When PrScO3 (Pnma) is measured, the refractive index is 2.2 (film, ellipsometry at 400 nm). Calculations on orthorhombic PrScO₃ with r2SCANh (remark: of the electrons alone, at long wavelengths) yield a refractive index of 2.08 and a Δn of 0.0501.

In experiments on TmCd (Pm-3m), a = 3.645 Å (diffraction). With r2SCAN+D4, we obtain for CsCl-type TmCd a lattice constant a of 3.657 Å.

As measured, LiSrAlF6 (P-31c) has a = 5.084, c = 10.21 Å (LiCaAlF6 type). Calculations on LiSrAlF6 (P-31c) with rev-vdW-DF2 yield a lattice constant a of 5.107 Å and a c of 10.277 Å.

As measured, Cd1 Cu1 O6 Se2 (P21/c) has a volume of 14.13 Å³/atom (293 K, diffraction). Calculations on Cd1 Cu1 O6 Se2 (P2₁/c, No. 14) with B3LYP yield a V/N of 16.3 A^3/atom.